{"compound": "Sc2Sr2O2S3", "space_group": "C2/m, monoclinic", "method": "MACE-MPA-0+D3(BJ) (machine-learned potential)", "remark": "without LO-TO splitting", "highest-frequency Γ mode without LO–TO splitting [cm⁻¹]": 681}
{"compound": "ZnCdSSe", "space_group": "P3m1, trigonal", "method": "DD-RSH-CAM", "computed bandgap [eV]": 2.78, "observed": "Cd0.5Zn0.5S0.5Se0.5 (wurtzite, P63mc): band gap 2.43 eV (film, 300 K, optical transmission)"}
{"compound": "ThO2 (thoria)", "space_group": "Fm-3m, cubic", "system": "uniaxial strain ∥ [111]: -0.75%", "method": "HSE06+BSE", "remark": "doubtful", "E_B of the lowest-lying direct exciton [eV]": 0.521, "n at 589 nm including e–h interaction": 2.185, "observed": "unstrained ThO2 (fluorite, Fm-3m): refractive index 2.18 (single crystal, at 390 nm, 300 K, spectroscopic ellipsometry)"}
{"compound": "Al2RbKSe4", "space_group": "Pm, monoclinic", "method": "DFT-PBEsol", "orientationally averaged effective hole mass (harmonic average) [m_0]": 1.656}
{"compound": "tetragonal silver indium sulfide", "method": "HSEsol+SOC", "computed direct band gap [eV]": 1.403, "observed": "band gap 1.91 eV (chalcopyrite, 300 K, direct, photoconductivity)"}
{"compound": "HgSr2O2Cl2", "space_group": "C2/m, monoclinic", "system": "under biaxial strain of +1% in the (001) plane", "method": "B3PW91", "computed bandgap [eV]": 5.24}
{"compound": "Ni2CoSi6", "space_group": "P-3m1, trigonal", "method": "DFT-r2SCAN", "phonon-limited basal-plane resistivity at 300 K [μΩ cm]": 6.088, "phonon-limited resistivity along the c axis at 300 K [μΩ cm]": 7.379, "λ_ep": 0.170, "mean free path l_e of conduction electrons at 300 K [nm]": 31.80}
{"compound": "RhNiHg2", "space_group": "P4/mmm", "method": "DFT-HSE06", "elastic modulus C13 [GPa]": 130.2, "elastic modulus C33 [GPa]": 183.8, "elastic modulus C44 [GPa]": 84.04, "polycrystalline Poisson's ratio ν (Hill average)": 0.341, "polycrystalline longitudinal sound velocity [km/s]": 3.870, "polycrystalline transverse sound velocity [km/s]": 1.903}
{"compound": "Ga2AgCaGe", "space_group": "I4mm, tetragonal", "method": "MACE-MPA-0 (machine-learned potential)", "elastic modulus C44 [GPa]": 18.74, "polycrystalline Poisson's ratio ν (Hill average)": 0.347}
{"compound": "Al4Ga3Sr2Si", "space_group": "P-4m2, tetragonal", "method": "DFT-r2SCAN", "intrinsic resistivity at 300 K [μΩ cm]": 24.8}
{"compound": "Ti2Nb2Ru", "space_group": "R-3m", "method": "DFT-HSE06", "V/N [Å³/atom]": 16.3}
{"compound": "BSi2As", "space_group": "I-42d", "system": "+1% biaxial strain in the (100) plane", "method": "MACE-MPA-0 (machine-learned potential)", "lowest zone-center optical phonon frequency (negative if imaginary) [cm⁻¹]": 93.51}